First-principles data

Crystal; Space group; System; experiment; Functional; Remark; Result
GeO6Si2; C2, #5; v_O (q = 0) (site 3 of 3), 36-atom cell; -; PBE0@PBE; -; "calculated largest energy gap near the Fermi level 7.102 eV; calculated occupied-unoccupied gap 7.102 eV"
Mg3Zn2O5; C2/m; Cu substituting for Zn, 1 in 6; -; PBE; -; "calculated largest energy gap near the Fermi level 1.388 eV; calculated occupied-unoccupied gap 0.068 eV"
HfO8Si2Sn; I-4m2, #119; v_Si (q = 0) (site 2 of 2), 36-atom cell; -; PBE; -; "calculated largest energy gap near the Fermi level 1.744 eV; calculated occupied-unoccupied gap 0.000 eV"
Ag5Cl2PS4; Amm2, #38; -; optical gap = 2.71 eV (at room temperature, by diffuse reflectance); HSE06; -; "calculated largest energy gap near the Fermi level 2.660 eV; calculated occupied-unoccupied gap 2.660 eV"
Sb2Se3; -; I substituting for Se (site 1 of 3) in a sheet, 5.56% I; -; HSE06; doubtful; calculated largest energy gap near the Fermi level 0.917 eV
H2NiO2; P-3m1, #164; under +0.75% of biaxial strain in the (0001) plane; "unstrained H2NiO2 (P-3m1): band gap = 3.5 eV (powder, UV-Vis diffuse reflectance edge); unstrained H2NiO2 (beta, brucite type, P-3m1): ordered moment = 2 μB (powder, for Ni, neutron diffraction)"; HSE06; -; "calculated largest energy gap near the Fermi level 4.636 eV; calculated occupied-unoccupied gap 4.636 eV; maximum atom-resolved spin moment 1.734 μ_B"
Sc4C3; R-3m; N substituting for C (6-fold site), 8.33% N; -; r²SCAN; -; "calculated largest energy gap near the Fermi level 0.443 eV; calculated occupied-unoccupied gap 0.000 eV"
GaIn2O6Y; R3, #146; Ga_Y (q = 0), 40-atom cell; -; HSE03; -; "calculated largest energy gap near the Fermi level 2.941 eV; calculated occupied-unoccupied gap 2.941 eV"
Mg4SiGe; P4/mmm; -; -; LAK; -; "calculated largest energy gap near the Fermi level 0.680 eV; calculated occupied-unoccupied gap 0.680 eV"
CdMgSTe; P3m1, #156; Li_Mg, under +1% of biaxial strain in the (0001) plane (on the ordered crystal's own axes), 1 in 9; -; PBE; -; "calculated largest energy gap near the Fermi level 0.634 eV; calculated occupied-unoccupied gap 0.000 eV"
Ba2HfO4; I4/mmm, #139; -; -; HSE06@PBE; -; "calculated largest energy gap near the Fermi level 5.014 eV; calculated occupied-unoccupied gap 5.014 eV"
Ga4Se3S; P3m1; neutral Se vacancy (site 2 of 3), under -2.4% of biaxial strain in the (0001) plane, 32-atom cell; -; LDA; -; "calculated largest energy gap near the Fermi level 0.455 eV; calculated occupied-unoccupied gap 0.455 eV"
B2NbO8Ta; I-4m2, #119; -; -; HSE06@PBE; -; "calculated largest energy gap near the Fermi level 4.987 eV; calculated occupied-unoccupied gap 4.987 eV"
ordered MoS0.25Se1.75; P3m1, #156; -; -; HSE06@PBE; -; "calculated largest energy gap near the Fermi level 1.053 eV; calculated occupied-unoccupied gap 1.053 eV"
Mg5ZnO6; C2/m; neutral O vacancy (next to 6 Mg), 36-atom cell; -; PBE; -; "calculated largest energy gap near the Fermi level 1.804 eV; calculated occupied-unoccupied gap 1.804 eV"
diamond (C); -; B_C, 1 in 54; undoped C (diamond, Fd-3m): band gap = 5.3 eV (298 K); PBEsol+D3(BJ); -; "calculated largest energy gap near the Fermi level 3.838 eV; calculated occupied-unoccupied gap 0.000 eV"
In2Al2P3Bi; Pm; -; -; r²SCAN; -; "calculated largest energy gap near the Fermi level 0.584 eV; calculated occupied-unoccupied gap 0.584 eV"
spinel Ga2MgO4; Fd-3m, #227; Mg_Ga (q = 0), 28-atom cell; -; r²SCAN; -; "calculated largest energy gap near the Fermi level 3.838 eV; calculated occupied-unoccupied gap 0.000 eV"
zinc-blende CdSe; -; I_Se, 1 in 16; undoped CdSe (sphalerite, F-43m): band gap = 1.7 eV (300 K, direct); PBEsol+D3(BJ); -; "calculated largest energy gap near the Fermi level 0.607 eV; calculated occupied-unoccupied gap 0.000 eV"
CdAl2S4; I41/amd; Bi substituting for Cd, 1 in 4; undoped CdAl2S4 (tetragonal, I-4): band gap = 4.2 eV (approximate); PBE+D3(BJ); -; "calculated largest energy gap near the Fermi level 1.055 eV; calculated occupied-unoccupied gap 0.000 eV"
LaAlO3; Imma; Ce substituting for La, 25% Ce; undoped LaAlO3 (R-3c): band gap = 5.6 eV (single crystal, optical measurement); HSE03; doubtful; "calculated largest energy gap near the Fermi level 3.111 eV; calculated occupied-unoccupied gap 3.111 eV"
In2N7Sc5; Immm, #71; Hg_In, 1 in 4; -; r²SCANh; -; "calculated largest energy gap near the Fermi level 1.370 eV; calculated occupied-unoccupied gap 0.000 eV"
ordered Ge1.5Si1.5N4; P-6, #174; v_Ge (q = 0), 28-atom cell; -; PBE; -; "calculated largest energy gap near the Fermi level 2.590 eV; calculated occupied-unoccupied gap 0.000 eV"
ordered W0.5Mo0.5Te2; Pmma, #51; -; -; GLLB-SC; -; "calculated largest energy gap near the Fermi level 1.131 eV; calculated occupied-unoccupied gap 1.131 eV"
ordered CdSe0.25Te0.75; Pm, #6; -; -; r²SCAN; -; "calculated largest energy gap near the Fermi level 0.933 eV; calculated occupied-unoccupied gap 0.933 eV"
Cl6PbRb2; Fm-3m, #225; Ga_Pb, 1 in 4; -; PBE0; -; "calculated largest energy gap near the Fermi level 2.567 eV; total spin magnetic moment of the cell 1 μ_B"
InAl5P2As4; Pmm2; -; -; PBEsol; -; "calculated largest energy gap near the Fermi level 1.124 eV; calculated occupied-unoccupied gap 1.124 eV"
B6P; R-3m, #166; -; band gap = 3.3 eV (boron carbide type, 300 K, indirect, E perpendicular to c, optical absorption); PBE0; -; "calculated largest energy gap near the Fermi level 3.944 eV; calculated occupied-unoccupied gap 3.944 eV"
cubic F6MnZr; -; H_i (q = 0), 32-atom cell; -; optB88-vdW; -; "calculated largest energy gap near the Fermi level 2.240 eV; calculated occupied-unoccupied gap 2.240 eV"
ordered GaSe0.5S0.5; R3m, #160; Te_S, 1 in 7; -; HSE06@PBE; -; "calculated largest energy gap near the Fermi level 1.795 eV; calculated occupied-unoccupied gap 1.795 eV"
LaO4Ta; C2/c, #15; v_La (q = 0), 24-atom cell; -; vdW-DF-C09; -; "calculated largest energy gap near the Fermi level 3.039 eV; calculated occupied-unoccupied gap 0.000 eV"
CdHg2Te3; Cm, #8; Bi_Cd, 1 in 5; -; LDA; -; "calculated largest energy gap near the Fermi level 0.297 eV; calculated occupied-unoccupied gap 0.000 eV"